DFT results

At the PBE level, Cd<sub>3</sub>Mn<sub>2</sub>Te<sub>5</sub> (space group R-3m) (remark: not the ground state) shows a net moment of 0.93 μB per atom. At the RPBE level, FePt3 (space group P4/mmm) shows a net moment of 0.00 μB per atom. When Fe0.25Pt0.75 (alloy, Fm-3m) is measured, the saturation moment per atom is 0.94 μB (4.2 K, magnetization). According to WC, LuNi<sub>5</sub> (space group P6/mmm) (+2.4% isotropic strain within the (11-20) plane) has a net moment of 0.25 μB per atom. According to PBE, C<sub>2</sub>Ir<sub>5</sub>Mg<sub>2</sub>V (space group P4/mbm) has a net moment of 0.01 μB per atom.